Calculated properties

We ran Stillinger-Weber (force field) on trigonal Zn8S5Se2Te [P3m1] ((0001) in-plane biaxial strain of -1.5%) and found that its V/N is 21.5 A^3/atom. We ran DFT (r2SCAN) on orthorhombic CoPtCuAl3 intermetallic [Cmmm] and found that its V/N is 12.9 A^3/atom. When orthorhombic Cs2PdTe2 (cesium palladium telluride) [Immm] is calculated with DFT (r2SCAN), the V/N is 39.1 A^3/atom. When monoclinic Ta2Se3 (tantalum selenide) [P21/m] ((001) in-plane biaxial strain of +1.5%) is calculated with DFT-PBEsol, the V/N is 19.7 A^3/atom. When orthorhombic V2MoSi (vanadium molybdenum silicide) [Ama2] is calculated with DFT (r2SCAN), the V/N is 13.4 A^3/atom. When rhombohedral Ge2Si3C2 [R3m] (at a pressure of 3 GPa) is calculated with PET-OMat-S (machine-learned potential), the V/N is 14.8 A^3/atom. When monoclinic LiLu2NbO6 (lithium lutetium niobium oxide) [P21/c] is calculated with DFT (r2SCAN), the V/N is 11.6 A^3/atom. We ran TM on orthorhombic SnHgAg2S2Se2 [Amm2] (remark: doubtful: the cells may differ in a second way, such as a distortion that only some of them made, so their differences needn't come from the stated change) and found that its V/N is 25.5 A^3/atom. When cubic Ne [Fm-3m] is calculated with r²SCAN+D3(BJ) (remark: doubtful: two programs disagree under rVV10), the V/N is 17.3 A^3/atom. When monoclinic Au2AgK2FrSb2 [C2/m] is calculated with DFT (r2SCAN), the V/N is 33.0 A^3/atom. We ran PET-OMat-S (machine-learned potential) on TaTiSi4 [P2/c] (+0.75% biaxial strain in the (100) plane) and found that its V/N is 14.6 A^3/atom. We ran MACE-MPA-0 (machine-learned potential) on 1T-PdSe2 [P-3m1] (-2.4% uniaxial strain along [0001]) and found that its V/N is 20.1 A^3/atom. In the lab, unstrained PdSe2 (Pbca) shows a volume of 21.20 Å³/atom (diffraction).